Calculated properties

Task: estimate the HSE06@PBE result for a two-dimensional (2D) nanosheet of alpha-GeSe (space group Pnma) (layer count 1).
Answer: electron affinity 3.17 eV
When GeSe (Pnma) is measured, the electron affinity is 4.27 eV (ionisation energy less the band gap).

Task: estimate the SevenNet-0 (machine-learned potential) result for YScSiO5 (space group C2).
Answer: bulk modulus 120 GPa

Q: What does PET-OMat-S (machine-learned potential) give for Cu3VSe2S2 (space group Cmm2)?
A: The energy of mixing from Cu3VSe4 and Cu3VS4 in the P-43m structure is -2.883 meV/atom.

Task: estimate the r²SCAN result for a two-dimensional (2D) nanosheet of ordered W0.5Mo0.5Te2.
Answer: work function 4.58 eV

Q: What does HSE06@PBE give for the (010) surface of Ga3AlN2P2 (space group Cm) (5.3 Å film)?
A: The computed smallest direct gap is 1.915 eV.

Q: What does PBEsol give for the (100) surface of CsAg3S2 (space group C2/m) (14.6 Å film)?
A: The electron affinity is 3.56 eV.

Task: estimate the PBE result for PtPdSi2 (space group P21/m).
Answer: shortest distance between two atoms 2.447 Å

Q: What does LDA give for a two-dimensional (2D) nanosheet of ordered WS1.5Se0.5 (space group P2/m) (layer count 1) (remark: doubtful)?
A: The ionization energy is 5.58 eV.

Q: What does PBE+D3(BJ) give for BiSbGa2Te6 (space group Pm)?
A: The formation energy is -0.17 eV per atom.

Q: What does r2SCAN+D3(BJ) give for a two-dimensional (2D) nanosheet of BiSbSe2Te (space group R3m) (layer count 1)?
A: The cleavage energy is 0.33 J/m².

Task: estimate the r²SCAN result for YInScAlO6 (space group R3).
Answer: electron effective mass 0.47 electron masses

Task: estimate the r2SCAN+rVV10 result for a sheet of TiSnSe4 (space group P2/m) (2 layers).
Answer: work function 5.88 eV

Q: What does PBEsol give for GeSiCSn (space group P3m1)?
A: The volume is 18.3 Å³ per atom.

Task: estimate the PET-OMat-S+D3(BJ) (machine-learned potential) result for ordered CdAs0.5P1.5 (space group C2).
Answer: shear modulus (Hill average) 21.83 GPa, Young's modulus (Hill average) 56.36 GPa, highest zone-centre vibration of the computed cell 447.7 cm⁻¹, energy of mixing from CdAs2 and CdP2 in the I4122 structure 10.63 meV/atom, Poisson's ratio (Hill average) 0.291 and longitudinal speed of sound in a polycrystal 3.924 km/s

Q: What does PBEsol give for a neutral Ga vacancy in zinc-blende GaN (space group F-43m) (32-atom cell, N-rich)?
A: The formation energy is 6.36 eV.

Q: What does LDA give for a (11-20)-oriented film of BaSi2 (thickness ≈ 10 Å, La substituted for the outermost Ba)?
A: The work function is 4.08 eV.

Q: What does EAM (force field) give for the (0001) surface of dhcp Cu (14.5 Å thick film)?
A: The surface energy is 1.22 J/m².
In experiments on Cu (Fm-3m), the mean surface energy is 1.65 J/m² (solid-vapour).

Q: What does PBE+D3(BJ) give for InTe (space group P6_3/mmc)?
A: The lattice constant a is 4.314 Å, the lattice constant c is 17.59 Å, the density is 5.680 g/cm³, the mean distance to the nearest neighbour is 2.825 Å and the mean spacing of the layers is 8.794 Å.
Experiment gives InTe (I4/mcm) a density of 6.29 g/cm³ (298 K).

Q: What does vdW-DF-C09 give for Ti2Ga (space group P6_3/mmc) (remark: doubtful: it includes the strain energy of another functional's geometry)?
A: The formation energy is -0.43 eV per atom.
Experiment gives it a formation enthalpy of -117 kJ/mol (give or take 0.015, by high-temperature direct synthesis calorimetry).

Task: estimate the LDA result for a neutral As-on-Al antisite (next to 1 As and 3 Sb) in Al4As2SbP (space group R3m) (32-atom cell, from the pure elements).
Answer: formation energy 1.45 eV

Task: estimate the PET-OMat-S (machine-learned potential) result for a silicon atom occupying a gallium lattice site (SiGa) (site 4 of 4) in ordered Ga0.8Al0.2As (space group R3m) (sublattice concentration 1/16).
Answer: substitution energy 0.92 eV

Q: What does r2SCAN+D3(BJ) give for a (110)-oriented film of ordered Mg0.5Cd0.5 (thickness ≈ 8 Å, Pb substituted for the outermost Cd)?
A: The work function is 3.90 eV.

Q: What does PBE give for Au2PTe3I2 (space group Pm)?
A: The formation energy is -0.08 eV per atom.

Task: estimate the PBEsol result for a copper atom occupying a zinc lattice site (CuZn) (site 1 of 3) in ordered Cd0.25Zn0.75O (space group Pm) (sublattice concentration 1/12).
Answer: substitution energy 2.60 eV

Q: What does PBEsol+D3(BJ) give for a tellurium atom occupying a sulfur lattice site (TeS) (site 2 of 3) in a sheet of ordered GeS1.5Se0.5 (sublattice concentration 1/18) (remark: doubtful: it includes the strain energy of another functional's geometry)?
A: The substitution energy is 1.01 eV.

Task: estimate the r²SCAN result for a niobium atom occupying a titanium lattice site (NbTi) (site 3 of 3) in ordered Hf0.25Ti0.75Si (space group Pm) (Nb doping level: 16.7%).
Answer: density of states within about 0.4 eV of the Fermi level 0.356 states/eV per atom

Task: estimate the LDA result for a two-dimensional (2D) nanosheet of InI (space group Cmcm) (layer count 3).
Answer: electron affinity 3.46 eV

Task: estimate the PET-OMat-S (machine-learned potential) result for the (1 0 0) surface of Fe5Ni2 (space group C2/m) (8.2 Å thick film).
Answer: surface energy 2.32 J/m²

Task: estimate the WC result for Nb2GeSe (space group Imm2).
Answer: volume 17.7 Å³ per atom

Task: estimate the PBEsol result for TiMo2SiC4 (space group P3m1).
Answer: density of states within about 0.4 eV of the Fermi level 0.490 states/eV per atom

Task: estimate the revPBE result for the (110) surface of rock-salt ScBi (space group Fm-3m) (10.5 Å film) (remark: doubtful: it includes the strain energy of another functional's geometry).
Answer: surface energy 0.80 J/m²

Q: What does r2SCAN+D3(BJ)-ATM give for the (11-20) surface of SnGe4Si (space group P3m1) (H-capped slab of thickness 8.3 Å)?
A: The computed band gap is 1.33 eV.